Computed values

Ga2TeSe (R3m), sheet, 1 layer / PET-OMat-S (machine-learned potential) (remark: doubtful: it includes the strain energy of another functional's geometry) / formation energy per atom: -0.45 eV atom⁻¹
Ga<sub>3</sub>In<sub>3</sub>Se<sub>5</sub>Te (Cm), atomically thin sheet, 1 monolayer / PBE+D3(BJ) / formation energy per atom: -0.40 eV atom⁻¹
Fe<sub>2</sub>Ni (I4/mmm) / PET-OMat-S (machine-learned potential) / formation energy per atom: -0.02 eV atom⁻¹
C40 Ge<sub>2</sub>Ta / LDA (remark: doubtful: it includes the strain energy of another functional's geometry) / formation energy per atom: -0.32 eV atom⁻¹
Ge<sub>3</sub>LaRh (I4mm) / revPBE (remark: doubtful: it includes the strain energy of another functional's geometry) / formation energy per atom: -0.74 eV atom⁻¹
Ge<sub>4</sub>TiV (F222) / GGA-PBEsol (remark: doubtful: it includes the strain energy of another functional's geometry) / formation energy per atom: -0.37 eV atom⁻¹
NiAs-type PbPt / PET-MAD-S 1.6 (machine-learned potential) / formation energy per atom: -0.30 eV atom⁻¹ [expt.: formation enthalpy -69 kJ/mol, or -0.36 eV per atom (give or take 0.034, by direct synthesis calorimetry)]
ordered GaAl<sub>0.5</sub>In<sub>0.5</sub>S<sub>3</sub> (R3) / GGA-PBEsol / formation energy per atom: -0.70 eV atom⁻¹